Task: estimate the LDA result for As substituting for Si (10-fold site) in RuPdSi4 (space group R-3m) (1 in 16).
Answer: density of states within about 0.4 eV of the Fermi level 0.345 states/eV per atom

Q: What does GGA-PBEsol give for the (100) facet of β-AlGaO3 (17.7 Å film)?
A: The mean distance to the nearest neighbour is 1.809 Å, the distance between the film's outermost nuclei is 15.75 Å and the shortest distance between two atoms is 1.759 Å.

Task: estimate the PBE+D3(BJ) result for GeSeS (space group Ima2).
Answer: hole mass (harmonic mean over directions) 1.782 m_e and energy of mixing from GeSe2 and GeS2 in the Ibam structure 3.809 meV/atom

Task: estimate the GGA-PBE result for Co7 Ge6 Hf4 (space group Im-3m, No. 229).
Answer: lattice constant a 7.839 Å

Task: estimate the r²SCAN result for rhombohedral LAO.
Answer: volume 10.9 Å³/atom
Measurements on LaAlO3 (R-3c) find a volume of 10.85 Å³/atom (diffraction).

Q: What does GGA-PBEsol give for the neutral carbon interstitial in Al4 Cu1 Ru1 (space group I422, No. 97) (24-atom cell)?
A: The largest shift of a host atom is 0.263 Å.

Task: estimate the RPBE result for ordered GaSb0.0625As0.9375 (space group I-43m, No. 217).
Answer: calculated gap between filled and empty levels 0.132 eV

Q: What does LDA give for P substituting for As (next to 1 Be and 3 Ge) in BeGeAs2 (space group R3m) (1 in 14)?
A: The lattice constant a is 3.782 Å, the lattice constant c is 18.41 Å, the mean distance from the doped site to its 4 nearest neighbours is 2.324 Å and the change in volume per atom is -0.883 %.

Q: What does PBE+D4 give for the (11-20) facet of ordered In0.5Al0.5N (space group P3m1, No. 156) (8.3 Å film) (remark: doubtful: it includes the strain energy of another functional's geometry)?
A: The surface energy is 1.66 J/m2.

Q: What does MACE-MPA-0 (machine-learned potential) give for the (111) facet of L12 NdPt3 (4.7 Å film)?
A: The surface energy is 1.13 J/m2.

Task: estimate the GGA-PBEsol result for the (11-20) facet of Ba1 Ca2 S3 (space group P-3m1, No. 164) (4.1 Å film).
Answer: electron affinity 1.81 eV

Q: What does CHGNet 0.3.0 (machine-learned potential) give for alpha-Fe2O3 (space group R-3c)?
A: The volume is 10.7 Å³/atom.
Experimentally, it has a volume of 10.06 Å³/atom (diffraction).

Task: estimate the LDA result for the (001) facet of Fe1 S4 Ti2 (space group C2/m, No. 12) (15.0 Å film) (remark: doubtful).
Answer: mean distance to the nearest neighbour 2.261 Å, distance between the film's outermost nuclei 14.46 Å and shortest distance between two atoms 2.205 Å

Q: What does GGA-PBE give for As1 Ga2 In6 P6 Sb1 (space group Cm, No. 8)?
A: The mean distance from In to its 4 nearest neighbours is 2.615 Å and the mean distance from Ga to its 4 nearest neighbours is 2.489 Å.

Task: estimate the GGA-PBEsol result for a film, in (110) orientation, of Au1 Pb1 Y1 (about 10 Å thick, with Hg for the outermost Au).
Answer: density of states within about 0.2 eV of the Fermi level 0.667 states/eV per atom

Task: estimate the SevenNet-0 (machine-learned potential) result for Nb1 P3 Ta1 W1 (space group Amm2, No. 38).
Answer: elastic Debye temperature 351.3 K